First-principles data

| compound | space group | case | functional | remark | result | observed |
|---|---|---|---|---|---|---|
| tetragonal NbNi4Al5 | P4/mmm, tetragonal | neutral vacant nickel site (Va_Ni) (site 1 of 2), 40-atom cell | BEEF-vdW | - | N(E) within ~0.4 eV of E_F 0.414 states/eV per atom | - |
| HfTi3Mo4C8 | P2/m | neutral C vacancy (site 1 of 3), 32-atom cell | HSE | - | N(E) within ~0.4 eV of E_F 0.256 states/eV per atom | - |
| monoclinic Al4Zr2C5 | C2/m, monoclinic | - | HSEsol | - | N(E) within ~0.4 eV of E_F 0.109 states/eV per atom | - |
| tetragonal YAu4Sn | P4/mmm, tetragonal | neutral vacant yttrium site (Va_Y), 24-atom cell | r²SCAN+SOC | - | N(E) within ~0.4 eV of E_F 0.361 states/eV per atom | - |
| cubic TaCo2In | Fm-3m, cubic | tin dopant on an indium site (Sn_In), 25% Sn | GGA-PBEsol | - | N(E) within ~0.4 eV of E_F 0.634 states/eV per atom; spin polarization P close to the Fermi level -35.66 %; cell spin magnetic moment 8.475 μ_B; max. atomic spin moment m_s 1.047 μ_B | - |
| hexagonal MnCoGe | P6_3/mmc, hexagonal | iridium dopant on a cobalt site (Ir_Co), 1 in 12 | HSE | - | N(E) within ~0.4 eV of E_F 0.275 states/eV per atom; spin polarization P close to the Fermi level -19.40 %; cell spin magnetic moment 55.74 μ_B; max. atomic spin moment m_s 3.943 μ_B | - |
| rhombohedral RhBiS2 | R-3m, rhombohedral | chlorine dopant on a sulfur site (Cl_S), 1 in 14 | DFT-LDA | - | N(E) within ~0.4 eV of E_F 0.243 states/eV per atom | - |
| orthorhombic Zr2ZnN | Cmcm, orthorhombic | - | GGA-PBEsol | - | N(E) within ~0.4 eV of E_F 0.457 states/eV per atom; Hill shear modulus 86.50 GPa; VRH-averaged elastic modulus E 218.3 GPa; maximum zone-centre vibrational frequency of the computational cell 549.3 1/cm; Poisson's ratio ν_H in the Hill approximation 0.262; longitudinal wave velocity of the polycrystalline aggregate 6.125 km/s | - |
| tetragonal FeAl5 | I4/mcm, tetragonal | indium dopant on an aluminum site (In_Al) (2-fold site), 1 in 40 | HISS | - | N(E) within ~0.4 eV of E_F 0.354 states/eV per atom | - |
| hexagonal BaCo2Ga9 | P6/mmm, hexagonal | neutral nitrogen interstitial defect (N_i), 24-atom cell | r²SCAN | - | N(E) within ~0.4 eV of E_F 0.250 states/eV per atom | - |
| triclinic Hf3Ge | P1, triclinic | neutral vacant hafnium site (Va_Hf) (next to 4 Ge), 32-atom cell | HSE03 | - | N(E) within ~0.4 eV of E_F 0.731 states/eV per atom | - |
| monoclinic CaCoGa4 | P2_1/m, monoclinic | aluminum dopant on a cobalt site (Al_Co), 1 in 4 | r²SCAN+rVV10 | - | N(E) within ~0.4 eV of E_F 0.388 states/eV per atom | - |
| monoclinic UFe4Al8 | C2/m, monoclinic | - | PBEsol+SOC | - | N(E) within ~0.4 eV of E_F 0.926 states/eV per atom; max. atomic spin moment m_s 1.306 μ_B; highest atom-resolved orbital moment m_L in absolute value 1.238 μ_B | UFe4Al8 (I4/mmm): ordered moment 1.08 μB (single crystal, for Fe, 4.2 K, single-crystal neutron diffraction) |
| tetragonal Ti4Ag3AuZn8 | I4/mmm, tetragonal | - | SOGGA | - | N(E) within ~0.4 eV of E_F 0.914 states/eV per atom | - |
| orthorhombic La5Rh2Au | Fmmm, orthorhombic | - | r²SCAN | - | N(E) within ~0.4 eV of E_F 1.032 states/eV per atom | - |
| LaIrO4 | P21/c | Rh substituting for Ir, 1 in 4 | vdW-DF-cx | - | N(E) within ~0.4 eV of E_F 0.721 states/eV per atom; cell spin magnetic moment 0.001 μ_B; max. atomic spin moment m_s 0.001 μ_B | - |
| tetragonal BaMg2Ag4 | I4/mmm, tetragonal | - | HSE | - | N(E) within ~0.4 eV of E_F 0.338 states/eV per atom | - |
| monoclinic WTiMo2Se8 | Cm, monoclinic | - | HSE06+D3(BJ) | - | N(E) within ~0.4 eV of E_F 0.197 states/eV per atom | - |
| tetragonal Ti3RhZn2 | P4mm, tetragonal | - | HISS | - | N(E) within ~0.4 eV of E_F 0.395 states/eV per atom | - |
| orthorhombic Ti5VN3 | Cmmm, orthorhombic | tantalum dopant on a vanadium site (Ta_V), 1 in 4 | GGA-PBEsol | - | N(E) within ~0.4 eV of E_F 0.526 states/eV per atom | - |
| trigonal barium cuprate (BaCuO2) | P3_121, trigonal | - | HISS | - | N(E) within ~0.4 eV of E_F 0.334 states/eV per atom | - |
| cubic BaFeO3 | - | - | GGA-PBEsol | - | N(E) within ~0.4 eV of E_F 0.248 states/eV per atom; spin polarization P close to the Fermi level -24.01 %; max. atomic spin moment m_s 2.779 μ_B | - |
| orthorhombic Fe2Pt3Ni3 | F222, orthorhombic | neutral nickel on the platinum site (Ni_Pt) (next to 4 Fe, 4 Ni and 4 Pt), 32-atom cell | HSE | doubtful: the cells may be in different spin or electronic states, so their differences needn't come from the stated change | N(E) within ~0.4 eV of E_F 0.246 states/eV per atom; spin polarization P close to the Fermi level -33.62 %; cell spin magnetic moment 45.09 μ_B | - |
| rhombohedral Co2ZnSn4 | R-3m, rhombohedral | neutral zinc on the tin site (Zn_Sn) (9-fold site), 28-atom cell | DFT-LDA | - | N(E) within ~0.4 eV of E_F 0.620 states/eV per atom | - |
| trigonal CrWCN | P3m1, trigonal | sulfur dopant on a nitrogen site (S_N), 1 in 9 | HSE | - | N(E) within ~0.4 eV of E_F 0.375 states/eV per atom | - |
| tetragonal Hf4ZrC2N3 | I4mm, tetragonal | neutral carbon on the nitrogen site (C_N) (site 3 of 3), 50-atom cell | r²SCAN | - | N(E) within ~0.4 eV of E_F 0.233 states/eV per atom | - |
| hexagonal Pt2Te | P6_3/mmc, hexagonal | iodine dopant on a tellurium site (I_Te), 1 in 8 | GGA-PBEsol | - | N(E) within ~0.4 eV of E_F 0.486 states/eV per atom | - |
| Y2Au3Al4Sn | P-4m2 | - | DFT-LDA | - | N(E) within ~0.4 eV of E_F 0.324 states/eV per atom | - |
| rhombohedral Ca2Pd3Ga | R-3m, rhombohedral | tantalum dopant on a calcium site (Ta_Ca), 25% Ta | HSE | - | N(E) within ~0.4 eV of E_F 0.477 states/eV per atom | - |
| hexagonal ordered Hf0.125Zr0.875N | P-6m2, hexagonal | carbon dopant on a nitrogen site (C_N) (site 2 of 4), 12.5% C | BLYP | - | N(E) within ~0.4 eV of E_F 0.272 states/eV per atom | - |
| tetragonal UNi2P2 | I4/mmm, tetragonal | neutral vacant nickel site (Va_Ni), 25-atom cell | r²SCAN | - | N(E) within ~0.4 eV of E_F 0.736 states/eV per atom; spin polarization P close to the Fermi level 42.88 %; cell spin magnetic moment 12.53 μ_B; max. atomic spin moment m_s 2.171 μ_B | - |
| Y5AgCu2 | I4/mcm | - | DFT-LDA | - | N(E) within ~0.4 eV of E_F 1.256 states/eV per atom | - |